Simulation summary

At the PBEsol level, cubic MoOS (F4̄3m) shows a maximum spin magnetic moment on a single atom of 1.506 μ_B.

At the r2SCAN level, hexagonal Sr₃Cr₂WO₉ (P6₃/mmc) shows a maximum spin magnetic moment on a single atom of 2.730 μ_B.

At the PBEsol level, monoclinic MnFe₄Co₃ (Pm) (-1% uniaxial strain along [001]) shows a near-Fermi-level density of states (DOS, window half-width ≈ 0.2 eV) of 0.942 states/eV per atom, a spin polarisation in the vicinity of the Fermi level of 1.50 %, a maximum spin magnetic moment on a single atom of 2.528 μ_B, a strain energy E_s of 1.410 meV/atom and a uniaxial stress (tension positive) of -3.524 GPa.

When unstrained BP (cubic, F-43m) is measured, the density is 2.97 g/cm³ (theoretical density). At the r2SCAN level, wurtzite BP (-1% biaxial strain in the (0001) plane) shows a length of lattice vector a of 3.156 Å, a cell parameter along the c axis of 5.295 Å, a mass per unit volume of 3.039 g/cm3, a mean nearest-neighbour (NN) spacing of 1.942 Å, a shortest P–neighbor distance in the first coordination shell of 1.942 Å and a first-shell P bond distance (max.) of 1.976 Å.

At the PBE level, Pb5SSe4 (R-3m) (remark: doubtful) shows a hole conductivity effective mass (directional harmonic mean) of 0.126 m_e.

At the PW91 level, rhombohedral VNbCB (R3m) (+1% uniaxial strain along [0001]) shows a near-Fermi-level density of states (DOS, window half-width ≈ 0.2 eV) of 0.497 states/eV per atom, an average band velocity magnitude at E_F of 3.551 10⁵ m/s, a strain energy E_s of 1.016 meV/atom and a uniaxial stress (tension positive) of 3.219 GPa.

According to r2SCAN, rhombohedral Mg₄Cd₃O₇ (R3̄m) has a ΔH_f of -2.2 eV per atom.

At the PBE level, monoclinic YSc₂InN₄ (Cm) (remark: doubtful: it includes the strain energy of another functional's geometry) shows a ΔH_f of -1.3 eV per atom.

At the r2SCAN level, CrMn3Ge4 (R3) (-3.6% uniaxial strain along [0001]) shows a total magnetic moment per atom of 1.1 μ_B/atom.

According to PBE, hexagonal V₅CoAs₃ (P6₃/mcm) has a length of lattice vector a of 7.505 Å and a cell parameter along the c axis of 4.964 Å.

According to PET-OMAD-S (machine-learned potential), monoclinic Si₂GeO₆ (C2) (+1.5% uniaxial strain along [100]) has a strain energy E_s of 0.528 meV/atom and a uniaxial stress (tension positive) of 0.869 GPa.

At the SevenNet-l3i5 (machine-learned potential) level, Zr2TaNb2N5 (Imm2) (+3% uniaxial strain along [100]) shows an atomic volume of 12 A^3/atom.

According to PBEsol, monoclinic Mg₂CdZn₃O₆ (Cm) (+1% biaxial strain in the (001) plane, other dimensions held) has a calculated energy gap of 0.9 eV.

According to LDA, tau-MnAl has an atomic volume of 12 A^3/atom.

Experiment gives CrS (P63/mmc) a = 3.455, c = 5.766 Å (NiAs type) and a density of 4.85 g/cm³ (hexagonal). At the PBEsol level, hexagonal CrS (P6₃/mmc) shows a length of lattice vector a of 3.294 Å, a cell parameter along the c axis of 5.660 Å, a mass per unit volume of 5.247 g/cm3 and a mean nearest-neighbour (NN) spacing of 2.371 Å.

When MnSi (P213) is measured, the density is 5.9 g/cm³ (288 K). According to PBE, cubic MnSi (Pm3̄m) has a mass per unit volume of 6.306 g/cm3, a mean nearest-neighbour (NN) spacing of 2.421 Å, a length of lattice vector a of 2.796 Å and an average Mn-site bond length (8 nearest neighbors) of 2.421 Å.

According to PBEsol, Hf2Sn2S7Te (Cm) (at 4 GPa) has an atomic volume of 22 A^3/atom.

According to PBE, cubic Na₂O (Fm3̄m) (+2.4% biaxial strain in the (110) plane, other dimensions held) has a calculated energy gap of 1.8 eV.

In experiments on unstrained AuSn4 (Aea2), the volume is 24.84 Å³/atom (diffraction). At the PET-MAD-S 1.6 (machine-learned potential) level, eta-AuSn₄ (Ccce) (-1.2% biaxial strain in the (100) plane) shows an atomic volume of 25 A^3/atom.

At the r2SCAN level, hexagonal ScGaGe (P6₃/mmc) shows a mass per unit volume of 5.810 g/cm3, a mean nearest-neighbour (NN) spacing of 2.714 Å, a length of lattice vector a of 4.448 Å, a cell parameter along the c axis of 6.250 Å and an average Ga-site bond length (7 nearest neighbors) of 2.818 Å.

At the r2SCAN level, triclinic CuPbF₆ (P1̄) shows a total magnetic moment per atom of 0.1 μ_B/atom.

According to PBE, a sheet of Pt3TeSSe4 (-0.8% uniaxial strain along a shortest lattice vector) has a strain energy E_s of 0.620 meV/atom and a uniaxial stress as force per unit width (positive for tension) of -0.525 N/m.

According to MACE-MPA-0+D3(BJ) (machine-learned potential), trigonal ordered Hf₀.₂₅Zr₀.₇₅Se₂ (P3̄m1) (+1.5% biaxial strain in the (0001) plane) has an atomic volume of 25 A^3/atom.

At the PBE level, tetragonal YAsGa₄Al₂N₈ (I4̄m2) shows a calculated energy gap of 0.0 eV.

At the PBEsol level, monoclinic ordered Sc₀.₅In₀.₅N (Cm) (remark: doubtful) shows a hole conductivity effective mass (directional harmonic mean) of 0.499 m_e.

According to PBEsol, orthorhombic AgCdInSb₂ (Cmc2₁) has a near-Fermi-level density of states (DOS, window half-width ≈ 0.2 eV) of 0.372 states/eV per atom.

According to PBE, orthorhombic Zr₂VCo₃Si₃ (Amm2) has a near-Fermi-level density of states (DOS, window half-width ≈ 0.2 eV) of 0.787 states/eV per atom.

At the PBE level, monoclinic ordered W₀.₆Mo₀.₄ (C2/m) (-2% biaxial strain in the (010) plane) shows a calculated energy gap of 0.0 eV.

According to r2SCAN, Zr2TiGeO8 (Cm) (-1.2% biaxial strain in the (010) plane) has an atomic volume of 13 A^3/atom.

According to PBE, In3GaN4 (P3m1) (-1% biaxial strain in the (0001) plane) has an out-of-plane strain ε_⊥ for the (0001) orientation of 0.639 %.

According to PBE, monoclinic Ba₂Ti₂N₃F₃ (Cm) (+2.4% biaxial strain in the (010) plane) has a near-Fermi-level density of states (DOS, window half-width ≈ 0.2 eV) of 0.255 states/eV per atom, a strain energy E_s of 6.716 meV/atom and an average in-plane stress (tensile positive) of 2.913 GPa.

At the PBEsol level, orthorhombic K₂PtF₄ (Fmmm) shows a ΔH_f of -1.9 eV per atom.